We ran PBEsol on Al₃GaP₄ (I422, No. 97) (external pressure of 3 GPa) and found that its density of states within about 0.2 eV of the Fermi level is 0.374 states/eV per atom. When O₅SbTa (Pm, No. 6) is calculated with r²SCAN, the calculated band gap is 1.53 eV. We ran HSE03 on C₆Si₅Sn (P3m1, No. 156) ((101̄0) in-plane biaxial strain of -2.4%) and found that its calculated band gap is 1.01 eV. When NbO₆PbSr₂ (P4/mmm, No. 123) is calculated with PBE, the volume is 15.2 Å³/atom. We ran PBE on CdMgO₃Zn (Imm2, No. 44) (uniaxial strain ε = +3% along [100]) and found that its longest distance from O to its first shell of neighbours is 2.226 Å and its mean transverse strain is -1.116 %. When TiSi3O8 (I-42d) (I-4 order) is calculated with MACE-MPA-0 (machine-learned potential), the energy of formation is -3.00 eV/atom. When zinc-blende AlP (F-43m) is calculated with GFN1-xTB (tight binding), the volume is 21.5 Å³/atom. We ran HSE06@PBE on KO₃RbSn₂ (R3̄m, No. 166) ((0001) in-plane biaxial strain of +0.8%) and found that its calculated band gap is 1.59 eV. We ran rev-vdW-DF2 on InGa2As3 (Imm2) (+1% biaxial strain in the (010) plane) and found that its energy relative to the unstrained cell is 1.714 meV/atom and its mean in-plane stress, positive in tension is 1.120 GPa. We ran PBE on Al₂GaInN₄ (P4̄2m, No. 111) (uniaxial strain ε = -2% along [100]) and found that its calculated smallest direct gap is 1.734 eV. We ran LDA on GeSnTe₂ (Cm, No. 8) (remark: doubtful: it includes the strain energy of another functional's geometry) and found that its energy relative to the C2/m order is -1.733 meV/atom. As measured, PtSe2 (P-3m1) has a volume of 20.18 Å³/atom (diffraction). We ran PBE+D3(BJ) on 1T-platinum(IV) selenide (P3̄m1, No. 164) and found that its volume is 19.8 Å³/atom.